First-principles data

| Crystal | Space group | Theory | Result | experiment |
|---|---|---|---|---|
| BaFe12O19 | P63/mmc | r2SCAN+rVV10 | μ_spin(Fe) 3.81 μB; μ_spin(O) 0.42 μB | ordered moment 4.27 μB (single crystal, for Fe, 4 K, single-crystal neutron diffraction) |
| D03 Fe₃Ga | - | revPBE | μ_spin(Fe) 2.46 μB | ordered moment 1.5 μB (for Fe, 298 K, site A) |